Calculated properties

compound & space group & system & measured & method & mean atomic volume [Å³ per atom] \\
\hline
Ba2OsO5 & P4/mmm & - & - & r²SCAN & 16.9 \\
L12 LaPb3 & #221 & - & volume 29.52 Å³/atom (diffraction) & r²SCAN & 30.3 \\
(NS2)(AsF6) & #12 & - & - & r2SCAN+D4 & 16.0 \\
AuAlS2 & #122 & - & - & HSE06 & 20.9 \\
Fr2Rb2OBr2 & #139 & - & - & r2SCAN+rVV10 & 38.6 \\
Cu2ZnTcO6 & P-1 & - & - & r²SCAN & 10.5 \\
LiBeAs & #186 & - & LiBeAs (P4/nmm): volume 14.57 Å³/atom (diffraction) & r²SCAN & 13.4 \\
CaRe2O7 & #36 & - & - & r²SCAN & 12.4 \\
CaO & F-43m & no spin & CaO (Fm-3m): volume 13.92 Å³/atom (298 K, diffraction) & r²SCAN & 17.7 \\
Sr2Mg2Mn2Sn3 & #107 & - & - & r²SCAN & 27.4 \\
Ag3SrTa3O10 & #42 & - & - & PBE & 14.2 \\
K2OsO2Cl4 & #139 & - & volume 23.76 Å³/atom (diffraction) & r²SCAN & 23.7 \\
BeSiBN3 & #9 & - & - & r²SCAN & 7.5 \\
HfNi2Be2 & I4/mmm & - & - & r²SCAN & 11.5 \\
BaAl2SiS6 & #1 & - & - & r2SCAN+rVV10 & 22.6 \\
Li2RhBi & #216 & - & - & r²SCAN & 16.3 \\
LiTlZnSe2 & P3m1 & - & - & r²SCAN & 24.0 \\
Li3Si & #12 & - & - & PBE & 16.4 \\
AgMnFeO4 & #10 & - & - & r2SCAN+U & 13.1 \\
LiCeMgHg & #216 & - & - & r²SCAN & 24.2 \\
CaBi3O4Br3 & #107 & - & - & r2SCAN+rVV10 & 19.9 \\
Rb3Mn2Br7 & #139 & - & - & r2SCAN+U & 33.2 \\
MgTlBi & Pnma & - & - & r2SCANh & 29.9 \\
ZnCl2 & #58 & - & ZnCl2 (P21/c): volume 25.33 Å³/atom (diffraction) & r²SCAN & 20.9 \\